Computed values

BaSiO3 (P212121) | r2SCAN | bulk modulus: 61 GPa
Cs2BH4 (P21/m) | r2SCAN+rVV10 | bulk modulus: 5 GPa
CaMg24Zn3Ni4O32 (I4/mmm) | r2SCAN+U | bulk modulus: 170 GPa
ZnFeB4C16N16 (P-3m1) | r2SCAN+rVV10 | bulk modulus: 20 GPa
potassium zinc titanium oxide K2ZnTiO4 (Pca21) | r2SCAN | bulk modulus: 56 GPa
CdC6H6O6N2·5H2O (C2/c) | r2SCAN+rVV10 | bulk modulus: 21 GPa
Zr2CdTl intermetallic (Cmmm) | r2SCAN | bulk modulus: 99 GPa
Ba3SiI2 (Fddd) | r2SCAN+rVV10 | bulk modulus: 22 GPa
HfRhGa2 intermetallic (Cmcm) | r2SCAN | bulk modulus: 159 GPa
D0a NbNi3 | r2SCAN | bulk modulus: 231 GPa
VW7(P2O7)8 (P-1) | r2SCAN+U | bulk modulus: 61 GPa
PrTcAl intermetallic (Imma) | r2SCAN | bulk modulus: 111 GPa
lithium vanadium oxide LiV2O4 (Fd-3m) | r2SCAN | bulk modulus: 151 GPa
Y2Te5 (Cmcm) | PBEsol | bulk modulus: 46 GPa
zinc ferrite (Imma) | r2SCAN+U | bulk modulus: 192 GPa [expt.: ZnFe2O4 (Fd-3m): bulk modulus 174 GPa (powder, synchrotron X-ray diffraction in He or Ne)]
cadmium beryllium sulfide Cd3BeS4 (I-42m) | r2SCAN | bulk modulus: 68 GPa
Ti4N (P2/m) | r2SCAN | bulk modulus: 149 GPa
Ca10AlTi8NbSi10O50 (P-1) | r2SCAN+U | bulk modulus: 135 GPa
ZrAu intermetallic (P4/mmm) | r2SCAN+rVV10 | bulk modulus: 126 GPa
Mo15Os (Pm-3m) | r2SCAN | bulk modulus: 281 GPa
Ca2Pt3O8 (C2/m) | r2SCAN | bulk modulus: 131 GPa
yttrium hafnium nitride YHf2N3 (C2/m) | r2SCAN | bulk modulus: 241 GPa
PbCuO2Cl (Cmcm) | r2SCAN+rVV10 | bulk modulus: 57 GPa
manganese silicide Mn2Si (I4/mmm) | r2SCAN | bulk modulus: 119 GPa